First-principles data

NaO6TaW (Pnma); r2SCANh; calculated lowest direct bandgap: 4.42 eV; calculated band gap with SOC: 4.38 eV; density: 5.80 g/cm³; signed distance to the hull of all other phases (positive above): 29 meV atom⁻¹
Al2Cr2O17Si2Sr7Ti4 (I4/mmm); r2SCAN (remark: the magnetic order is undecided); net magnetization: 0.2 μB per atom
AuO2Sb (C2/c); r2SCAN+rVV10; density: 8.10 g/cm³; signed distance to the hull of all other phases (positive above): 343 meV atom⁻¹; cohesive energy (E_coh): 3.91 eV atom⁻¹
NiFe2SiO6 (P-1); r2SCAN+U; min(E_non-FM) − EFM: -136 meV per magnetic atom
Ga2LaP3 (Amm2); r2SCAN+rVV10; calculated lowest direct bandgap: 0.59 eV
SiSn2 (Imm2); r2SCAN; average volume per atom: 30 Å³/atom
CoIn2Te4 (Cm); r2SCAN; average volume per atom: 34 Å³/atom
Al2MoO6 (Pbcn); r2SCAN; enthalpy of formation: -2.7 eV atom⁻¹
Bi2O3 (bismuth oxide) (Ama2), nonmagnetic calculation; r2SCAN; average volume per atom: 20 Å³/atom; vs experiment: Bi2O3 (P-421c): volume = 16.91 Å³/atom (diffraction)
Bi2AlO5 (Pmc21); r2SCAN+rVV10; net magnetization: 0.0 μB per atom
Cu3Se5W (P-421m); r2SCAN+rVV10; average volume per atom: 23 Å³/atom
Fe2VO5 (C2/c); HSE06; largest atomic magnetic moment: 3.99 μB; magnetisation μ0M: 0.00 T; min(E_non-FM) − EFM: -67 meV per magnetic atom
GeHf2Ni9 (R3m); r2SCAN; bulk modulus B: 205 GPa
LiGa2SbSe2 (I-4m2); r2SCAN+rVV10; net magnetization: 0.0 μB per atom
AlFe2Mo (Fm-3m), double counting: fixed, bands: r2scan, kelvin: 600; r2SCAN+DMFT at 600 K with a fixed double counting, paramagnetic; DMFT gap in the paramagnetic phase: 0.0 eV; maximum persistent local magnetic moment along one axis in the paramagnetic state (DMFT): 0.71 μB; largest unscreened (instantaneous) local moment along one axis within DMFT: 1.80 μB
As3Cu12S16V (R3c); r2SCAN; bulk modulus B: 69 GPa